First-principles data

Q: What does SevenNet-l3i5 (machine-learned potential) give for HfTeO4 [Cmmm]?
A: The bulk modulus B is 158 GPa.

Task: estimate the HSE06 result for a nanosheet of Cr₃Se₄.
Answer: net spin moment 1.43 Bohr magnetons per atom

Q: What does LDA give for Rb₂NiTe₂ [#71] (+4.5% shear strain between [100] and [010])?
A: The lowest ω_opt(Γ) (< 0 if imaginary) is 42.38 cm^-1.

In the lab, unstrained PbI2 (P-3m1) shows a band gap of 2.32 eV (298 K, direct).
Q: What does PBE0 give for 2H-PbI₂ [#164] (+3% biaxial strain in the (0001) plane)?
A: The calculated min. direct gap is 3.504 eV.

Q: What does PBE+D3(BJ) give for ZrReS₄ [#187] (+1% biaxial strain in the (0001) plane, other dimensions held)?
A: The average nearest-neighbour interatomic distance is 2.484 Å, the distance from zirconium to the closest atom in its first coordination shell is 2.544 Å and the longest Zr bond length in the first coordination shell is 2.544 Å.

Q: What does r2SCAN give for Ga3AlAs2Bi2 [Pm]?
A: The calculated bandgap is 0.00 eV.

Task: estimate the PET-OMat-S (machine-learned potential) result for LaPd₂As₂ [#123].
Answer: volume 20.0 Å^3/atom

Task: estimate the PBE+D2 result for ordered MoSe₁.₅Te₀.₅ [#156] (-2.4% biaxial strain in the (0001) plane).
Answer: electron effective mass m* 0.44 m_0

Q: What does rSCAN give for MoNi [#123] (+1.6% biaxial strain in the (001) plane, other dimensions held)?
A: The calculated bandgap is 0.00 eV.

Experimentally, unstrained ZrN (rock salt, Fm-3m) has a C44 of 138 GPa.
Q: What does PBE give for ZrN [#225] (on the lattice of InN)?
A: The c44 is 109.4 GPa.

Q: What does PBEsol give for TaNbAsP [#25] (+0.8% uniaxial strain along [010])?
A: The volume is 16.3 Å^3/atom.

Task: estimate the PBE+U result for Rb₂Co₃ZrF₁₂ [#166].
Answer: net spin moment 0.17 Bohr magnetons per atom

Q: What does LDA give for CaGe₂ [#186]?
A: The volume is 22.3 Å^3/atom.

Task: estimate the MACE-MPA-0 (machine-learned potential) result for ordered PbS₀.₂Te₀.₈ [#139] (+1% biaxial strain in the (001) plane).
Answer: volume 34.5 Å^3/atom

Q: What does LDA give for Rb₄SeS₄ [#215]?
A: The electron effective mass m* is 2.11 m_0.

Q: What does PBEsol give for Rb₂Ca₂Cl₅Br [#65]?
A: The ΘD (elastic) is 221.6 K.

Q: What does LAK give for LiNaTa₂O₆ [#123] (remark: doubtful: it includes the strain energy of another functional's geometry)?
A: The E_f is -2.93 eV/atom.

Measurements on GaAlO3 (alloy, R-3c) find a band gap of 6.45 eV (film, XPS energy-loss onset).
Task: estimate the PBE0@PBE result for GaAlO₃ [#161] (+1.5% biaxial strain in the (0001) plane).
Answer: calculated bandgap 6.12 eV

Task: estimate the LDA result for ordered PtS₀.₅Se₁.₅ [#10].
Answer: E_f -0.40 eV/atom

Task: estimate the rVV10 result for In₃Ga₃N₄Sb₂ [#156].
Answer: DOS within ~0.4 eV of EF 0.244 states/eV per atom

Q: What does PET-OMat-S (machine-learned potential) give for Te₂MoO₉ [#65]?
A: The lowest ω_opt(Γ) (< 0 if imaginary) is -333.1 cm^-1.

Q: What does r2SCAN give for SrPd₂As₂ [#139]?
A: The volume is 19.9 Å^3/atom.

Q: What does r2SCAN give for BaCaTi₂O₆ [#123] (at 8 GPa) (remark: doubtful)?
A: The orientationally averaged effective hole mass (harmonic average) is 1.182 m_0.

Q: What does PBEsol give for LuYOsMg [#216] (+1.6% uniaxial strain along [110], other dimensions held)?
A: The average nearest-neighbour interatomic distance is 2.989 Å, the distance from osmium to the closest atom in its first coordination shell is 2.984 Å and the longest Os bond length in the first coordination shell is 3.035 Å.

Task: estimate the r2SCAN result for ZrSi₃C₄ [#156].
Answer: electron effective mass m* 1.18 m_0

Task: estimate the CHGNet 0.3.0 (machine-learned potential) result for Ba₂FeTaO₆ [#123] (-4.5% uniaxial strain along [110]) (remark: not the ground state).
Answer: volume 13.7 Å^3/atom

Task: estimate the PBE0 result for Sn₂SrCaTi₄O₁₂ [#139].
Answer: calculated min. direct gap 3.212 eV

Task: estimate the PBE result for Ag2TaAsO6 [R-3].
Answer: electron effective mass m* 0.49 m_0

Q: What does HSE06@PBE give for Cd3ZnS4 [P3m1] (+2.4% biaxial strain in the (0001) plane, other dimensions held)?
A: The calculated bandgap is 2.28 eV.

Q: What does PBEsol+SOC give for CsCl-type LiAu [#221]?
A: The DOS within ~0.2 eV of EF is 0.224 states/eV per atom and the mean carrier speed at the Fermi energy is 11.39 10⁵ m/s.

Task: estimate the PBE result for NiAl₇ [#139] (+1.2% biaxial strain in the (001) plane).
Answer: DOS within ~0.2 eV of EF 0.322 states/eV per atom

Q: What does r2SCAN+rVV10 give for Sn₂CO₂ [#119]?
A: The E_f is -0.61 eV/atom.